ordered Hg$_{0.2}$Cd$_{0.8}$Te (No. 160)
functional: DFT-HSE06
calculated smallest direct gap: 1.03 eV
calculated band gap with SOC: 0.73 eV
lab value: Hg0.2Cd0.8Te (alloy, F-43m): band gap 1.05 eV (300 K, optical transmission)

AgHF$_2$ (No. 140)
functional: DFT-r2SCAN
E$_{form}$: -1.45 eV/atom

AgKGeF$_6$ (No. 149)
functional: DFT-HSE06
E$_{form}$: -2.43 eV/atom

(001) In$_2$BiO$_3$F$_3$ surface (No. 18)
functional: r2SCAN+rVV10
specific surface energy: 0.38 J/m²

SrGa2B2O7 (Cmcm)
functional: DFT-r2SCAN
net magnetic moment μ: 0.00 μB per atom

GdZn7Ni11AlO32 (Cm)
functional: r2SCAN+U
remark: the magnetic order is undecided
net magnetic moment μ: 0.13 μB per atom

Sr8Sn7AsO24 (P1), (011) surface
functional: DFT-r2SCAN
specific surface energy: 1.26 J/m²

CsB$_3$H (No. 139)
functional: DFT-PBEsol
net magnetic moment μ: 0.00 μB per atom

(0001) PbBr$_2$ surface (No. 164)
functional: r2SCAN+rVV10
valence band maximum below the vacuum level: 7.13 eV

hexagonal close-packed Xe
functional: rev-vdW-DF2
density ρ: 3.64 g/cm3
formation energy with respect to competing phases: -160 meV/atom
lab value: Xe (solid, Fm-3m): density 3.78 g/cm³ (solid, cryogenic)

RhGe2 (Cmcm)
functional: DFT-r2SCAN
net magnetic moment μ: 0.00 μB per atom

CaTe$_2$O$_2$F$_{10}$ (No. 2)
functional: DFT-HSE06
calculated energy band gap: 5.07 eV

GaLiSi$_2$N$_4$ (No. 82)
functional: DFT-HSE06
net magnetic moment μ: 0.00 μB per atom

InSc$_8$S$_4$ (No. 87)
functional: DFT-r2SCAN
formation energy of the most stable exchange antisite pair: 2.99 eV

(100) Hf$_3$As$_3$Te surface (No. 217)
functional: RPBE
energy of adsorption of CO (GGA-RPBE): -0.70 eV

Zr$_{16}$Al$_5$N$_{12}$ (No. 51)
functional: DFT-r2SCAN
shear modulus: 118 GPa
Young's modulus (Y): 295 GPa

HgCdZnS$_3$HCl (No. 2)
functional: HSE06+D3
calculated smallest direct gap: 2.51 eV
calculated band gap with SOC: 2.50 eV
density ρ: 4.88 g/cm3
formation energy with respect to competing phases: 41 meV/atom

HgZn6O7 (P21)
functional: DFT-HSE06
calculated smallest direct gap: 1.72 eV
density ρ: 6.63 g/cm3
formation energy with respect to competing phases: 35 meV/atom

ordered Ge$_{0.2}$Si$_{0.8}$ (No. 160)
functional: HSE06+D3
E$_{form}$: 0.01 eV/atom

IrPt$_3$CsTe$_2$S$_6$ (No. 164)
functional: DFT-HSE06
calculated energy band gap: 1.60 eV

Cu2BeSiTe4 (I-42m), interstitial H
functional: the study of a defect (r2SCAN, against HSE06's band edges)
ΔH$_f$ of the defect at E$_F$ = E$_{VBM}$ + E$_g$/2 in its most favorable growth limit: 1.58 eV

GaHf$_3$Ge$_4$Te (No. 119)
functional: r2SCAN+rVV10
calculated energy band gap: 0.00 eV

OsCdO$_4$ (No. 65)
functional: DFT-r2SCAN
average volume per atom: 12.4 Å³/atom

Be$_3$ZnO$_4$ (No. 121)
functional: r2SCAN+rVV10
E$_{form}$: -2.60 eV/atom

MgSi$_{30}$As$_{34}$ (No. 12)
functional: DFT-HSE06
calculated smallest direct gap: 0.85 eV

(210) CaSrBN$_2$F surface (No. 62)
functional: DFT-r2SCAN
valence band maximum below the vacuum level: 4.02 eV

Ca$_2$SrTe$_2$I$_2$ (No. 166), Na incorporated on the Sr sublattice
functional: the study of a defect (r2SCAN+rVV10, against HSE06's band edges, with one trapped carrier's self-interaction removed)
ΔH$_f$ of the defect at E$_F$ = E$_{VBM}$ + E$_g$/2 in its most favorable growth limit: 0.25 eV

Al$_2$Ni$_9$Zn$_{11}$Li$_2$O$_{24}$ (No. 164)
functional: r2SCAN+U
shear modulus: 77 GPa
Young's modulus (Y): 205 GPa

LiCuI2 (I-42d)
functional: DFT-r2SCAN
E$_{form}$: -0.78 eV/atom

NaRuSi (P4/nmm)
functional: DFT-r2SCAN
E$_{form}$: -0.34 eV/atom

Ac$_3$AsS$_2$ (No. 139)
functional: DFT-r2SCAN
calculated energy band gap: 0.00 eV

Ac$_3$Ba$_2$O$_2$N$_3$ (No. 139), nonmagnetic calculation
functional: r2SCAN+rVV10
density ρ: 8.15 g/cm3
E$_{coh}$ per atom: 5.54 eV/atom